Simulation summary

At the GGA-PBEsol level, the (11-20) surface of Mo4GaGeC2 (P-6m2) (4.6 Å film) shows a computed energy gap of 0.00 eV. According to r²SCAN+rVV10, a sheet of trigonal Ga<sub>2</sub>Fe<sub>2</sub>S<sub>5</sub> (P-3m1) (2-layer-thick film) (remark: not the ground state) has a computed energy gap of 0.38 eV. According to r²SCAN, rhombohedral Sr<sub>2</sub>Ba<sub>5</sub> (R-3m) has a computed energy gap of 0.00 eV. At the r²SCAN level, a (10-10) film of AuPdSb<sub>2</sub> (~15 Å thick, outermost Sb replaced by Sn) shows a computed energy gap of 0.00 eV. According to HSE, the monoclinic Ga<sub>5</sub>P<sub>2</sub>As<sub>2</sub>Sb (100) surface (C2) (d<sub>slab</sub> = 13.4 Å) has a computed energy gap of 1.51 eV. At the HSE level, the tetragonal NiCuLaGe<sub>2</sub> (100) surface (P4/nmm) (d<sub>slab</sub> = 8.4 Å) shows a computed energy gap of 0.00 eV. According to HSE, Zr4TaN4 (I4/m) has a computed energy gap of 0.00 eV. At the r²SCAN level, the hexagonal Ti<sub>2</sub>Si (10-10) surface (P6<sub>3</sub>/mmc) (d<sub>slab</sub> = 3.8 Å) shows a computed energy gap of 0.00 eV. According to HSE, the (010) surface of Ba3Ge4 (Immm) (7.5 Å film) has a computed energy gap of 0.00 eV. According to HSE, a sheet of monoclinic SnWS<sub>2</sub>Te<sub>2</sub> (Cm) (3-layer-thick film) has a computed energy gap of 0.00 eV. At the HSEsol level, the perovskite ZnGeO<sub>3</sub> (001) surface (Pnma) (d<sub>slab</sub> = 7.5 Å) shows a computed energy gap of 3.12 eV. At the HSE level, the orthorhombic ReUB<sub>4</sub> (010) surface (Cmmm) (d<sub>slab</sub> = 4.6 Å) shows a computed energy gap of 0.00 eV. According to HSE, the tetragonal Rh<sub>5</sub>Ti<sub>4</sub>Mg (110) surface (P4/mmm) (d<sub>slab</sub> = 4.4 Å) has a computed energy gap of 0.00 eV. According to HSEsol, tetragonal Sn<sub>2</sub>BaGe (I-42m) has a computed energy gap of 0.00 eV. At the r²SCAN+SOC level, the (100) surface of TaPd2Cu (I4/mmm) (3.8 Å film) shows a computed energy gap of 0.00 eV. According to r²SCAN, the (11-20) surface of CaNbO3 (R3c) (11.1 Å film) has a computed energy gap of 0.00 eV. At the HSE level, the (010) surface of K2Sn3Te5 (C2/m) (9.0 Å film) shows a computed energy gap of 0.56 eV. According to HSE, the orthorhombic PdPt<sub>5</sub>Ge<sub>2</sub>Si (010) surface (Amm2) (d<sub>slab</sub> = 5.7 Å) has a computed energy gap of 0.00 eV. At the HISS level, hexagonal In<sub>5</sub>Sr (P6/mmm) shows a computed energy gap of 0.00 eV. At the HSE12 level, Ag4Hg2SiGeS2Te6 (Cm) shows a computed energy gap of 1.10 eV. At the HSE level, the monoclinic Bi<sub>2</sub>MnMgS<sub>4</sub>Br<sub>2</sub> (100) surface (C2/m) (d<sub>slab</sub> = 12.5 Å) (remark: not the ground state) shows a computed energy gap of 1.45 eV. According to HSE, Cr3Si-type Mo<sub>3</sub>Si has a computed energy gap of 0.00 eV. In experiments on it, the band gap is 0 eV (a metal, no gap). According to HSE, the monoclinic ZrMg<sub>2</sub>O<sub>4</sub> (010) surface (C2/m) (d<sub>slab</sub> = 6.6 Å) has a computed energy gap of 4.54 eV. According to HSE06+D3, a sheet of monoclinic AsSeCl (P2<sub>1</sub>/m) (1L nanosheet) has a computed energy gap of 1.83 eV.